Simulation summary

With PET-OMat-S (machine-learned potential), we obtain for orthorhombic NiSiP2 in Ima2, orthorhombic a formation energy of -0.3 eV/atom.

With PET-OMat-S (machine-learned potential), we obtain for tetragonal V3W2Al in P4/mmm, tetragonal a lowest optical phonon at the zone centre (negative if imaginary) of 97.59 cm⁻¹.

With MACE-MPA-0 (machine-learned potential), we obtain for hexagonal Ba5As3 in P63/mcm, hexagonal a volume of 38 Å³/atom.

With PBEsol, we obtain for tetragonal La2Ni4InSi3 in P-4m2, tetragonal (uniaxial strain ∥ [100]: -4.5%, transverse dimensions constant) a density of states within about 0.2 eV of the Fermi level of 0.705 states/eV per atom, an energy relative to the unstrained cell of 22.65 meV/atom and a uniaxial stress, positive in tension of -9.899 GPa.

Calculations on tetragonal CaAl2Po4 in I422, tetragonal with HSE06 yield a theoretical smallest direct gap of 1.548 eV.

Calculations on tetragonal ordered Mg3Ga0.5Al0.5 in P4/mmm, tetragonal with r2SCAN yield a density of 2.485 g/cm³, a mean distance to the nearest neighbour of 3.053 Å, a lattice constant a of 4.327 Å, a lattice constant c of 8.657 Å and a mean distance from the Ga site to its 12 nearest neighbours of 3.054 Å.

Calculations on trigonal CoIrF6 in P-3, trigonal with GAM (remark: doubtful: it includes the strain energy of another functional's geometry) yield an energy relative to the R-3 order of 97.10 meV/atom.

With r2SCAN, we obtain for cubic MgTaCo2 in Fm-3m, cubic a density of states within about 0.2 eV of the Fermi level of 0.347 states/eV per atom, a mean Fermi velocity of 4.441 10⁵ m/s, a spin polarisation near the Fermi level of 91.17 % and a largest spin moment on one atom of 0.850 μB.

With PBEsol, we obtain for tetragonal Ru5Pt4 in I4/mmm, tetragonal (+3% uniaxial deformation along [110]) a volume of 14 Å³/atom.

With PBEsol, we obtain for orthorhombic Cd4Zn4Se7Te in Pmm2, orthorhombic (shear strain of +4.5% between the [001] and [100] directions) an energy relative to the unstrained cell of 4.488 meV/atom and a shear stress of 1.229 GPa.

With r2SCAN, we obtain for AlPd2Cu in P4/mmm an elastic Debye temperature of 394.8 K.

With LAK, we obtain for rhombohedral BaGa2P2O7 in R32, rhombohedral (constrained to the BaGa2B2O7 lattice) (remark: doubtful: a control may not isolate what it is meant to, or may not be quite as described) a theoretical smallest direct gap of 4.464 eV.

Calculations on orthorhombic Ti2Co3NiAl10 in Amm2, orthorhombic (+1.6% uniaxial deformation along [010]) with r²SCAN-L yield a density of states within about 0.4 eV of the Fermi level of 0.470 states/eV per atom.

Calculations on trigonal PbMoF6 in P312, trigonal with r2SCAN yield a formation energy of -2.7 eV/atom.

With TM, we obtain for Ni6IrPt in P4/mmm a density of states within about 0.2 eV of the Fermi level of 1.356 states/eV per atom, a spin polarisation near the Fermi level of -44.78 % and a largest spin moment on one atom of 0.770 μB.

With mBEEF, we obtain for trigonal Sr2CoZnO2Te2 in P3m1, trigonal a largest spin moment on one atom of 2.403 μB.

With r²SCAN+D4, we obtain for trigonal In2Al4N5Sb in P3m1, trigonal a density of states within about 0.4 eV of the Fermi level of 0.101 states/eV per atom.

Calculations on orthorhombic Ta5Nb4 in Fmmm, orthorhombic (-0.75% uniaxial deformation along [010]) with r²SCAN+SOC yield a density of states within about 0.2 eV of the Fermi level of 1.284 states/eV per atom.

With r²SCAN+D3(BJ), we obtain for monoclinic HfZr2S2Te3Se in Cm, monoclinic (Cm configuration, 38% heteroatomic pairs) a density of states within about 0.4 eV of the Fermi level of 0.197 states/eV per atom and an energy relative to the Cm order with 44% unlike pairs of -8.724 meV/atom.

Calculations on rhombohedral AlInSe3 in R3m, rhombohedral with HSE06+D3 (remark: doubtful: two programs disagree under rev-vdW-DF2) yield a theoretical band gap of 2.1 eV.

Calculations on monoclinic Zr2TaTe6 in C2/m, monoclinic with PET-OMat-S (machine-learned potential) (remark: doubtful: it includes the strain energy of another functional's geometry) yield a formation energy of -0.7 eV/atom.

Calculations on trigonal Ca2YO3 in P-3m1, trigonal with MACE-MPA-0 (machine-learned potential) yield a lowest optical phonon at the zone centre (negative if imaginary) of 108.7 cm⁻¹.

Calculations on tetragonal CuGaSnSe4 in I-4, tetragonal (-1% biaxial strain parallel to (001)) with HSE06 yield a strain normal to the (001) plane of 0.950 %.

Calculations on trigonal In3Ga2BSb6 in P3m1, trigonal (+1% biaxial strain parallel to (11-20)) with PET-OMat-S (machine-learned potential) yield a volume of 32 Å³/atom.

Calculations on rhombohedral Sc3Ag3CrSe8 in R-3m, rhombohedral with HSE06 yield a theoretical band gap of 0.0 eV.

Calculations on orthorhombic IrIn2BiO8 in Cmmm, orthorhombic (+1.6% biaxial strain parallel to (001)) with vdW-DF2 yield a magnetic moment of 0.1 μB/atom.

Calculations on rhombohedral ScNi2TaO6 in R3, rhombohedral with CHGNet 0.3.0 (machine-learned potential) yield a shear modulus (Hill average) of 52.72 GPa, a Young's modulus (Hill average) of 139.9 GPa, an elastic constant C11 of 211.0 GPa, an elastic constant C12 of 104.9 GPa, an elastic constant C13 of 99.82 GPa and an elastic constant C33 of 184.1 GPa.

Calculations on triclinic Cr4Al11 in P-1, triclinic with rSCAN yield a density of states within about 0.4 eV of the Fermi level of 0.367 states/eV per atom, a spin polarisation near the Fermi level of -51.58 % and a largest spin moment on one atom of 2.219 μB.

Calculations on rhombohedral Ni2CuAl4 in R-3m, rhombohedral with r2SCAN yield a volume of 15 Å³/atom.

Calculations on W2Co4CuNi in P4/nmm with MACE-MPA-0 (machine-learned potential) yield a volume of 12 Å³/atom.

Calculations on rhombohedral Sc4CdCu2Zn in R-3m, rhombohedral (-1.5% biaxial strain parallel to (0001)) with HSEsol+SOC yield a density of states within about 0.2 eV of the Fermi level of 0.558 states/eV per atom, an energy relative to the unstrained cell of 5.063 meV/atom and a mean in-plane stress, positive in tension of -3.084 GPa.

Calculations on half-Heusler YNiSb (-1.6% biaxial strain parallel to (001)) with LDA yield a volume of 20 Å³/atom. As measured, unstrained YNiSb (F-43m) has a volume of 20.96 Å³/atom (diffraction).